Calculated properties

* Zn2Y2Cu2As3P (Cm), -2% (001) biaxial strain: r2SCAN E_strained − E_unstrained 6.025 meV per atom, mean in-plane normal stress in the tension-positive convention -2.569 GPa
* ZnAgRhH6 (F-43m): optB88-vdW hole effective mass (harmonic mean over directions) 0.839 m_e
* ScTiN (P-6m2): PBEsol heat of formation -1.26 eV/atom
* ScAlN2 (R-3m): HSE06+BSE refractive index n at 589 nm with electron-hole interaction 2.840
* YIr2GeP (I4mm): PBEsol basal-plane ρλ 20.17 10⁻¹⁶ Ω m², ρ0λ along c 11.63 10⁻¹⁶ Ω m², Poisson's ratio (Voigt–Reuss–Hill average) 0.288, longitudinal acoustic velocity (polycrystalline average) 5.106 km/s, S-wave velocity of the polycrystalline material 2.784 km/s, θD from the mean sound velocity 364.9 K
* Sr2MgZn (P4mm): HSE06 cell volume per atom 35.0 Å³ per atom
* SnSe2 (Pa-3): HISS (remark: without LO-TO splitting) highest phonon wavenumber at q = 0 (without LO–TO splitting) 285 1/cm
* lonsdaleite (C): GFN1-xTB (tight binding) cell volume per atom 5.6 Å³ per atom [experiment: volume = 5.66 Å³/atom (diffraction)]
* BaY2O4 (Cmcm), at the lattice parameters of BaLa2O4: GW (G0W0 from r²SCAN) theoretical bandgap energy 4.72 eV
* TiNi2P2 (P-3m1): MACE-MPA-0 (machine-learned potential) cell volume per atom 13.4 Å³ per atom
* TaF4 (I4/mmm), -2% (001) biaxial strain: r²SCAN+rVV10+SOC cell volume per atom 12.2 Å³ per atom
* AuAgF6 (P312): LDA lowest zone-centre optic mode frequency (negative when imaginary) 68.73 1/cm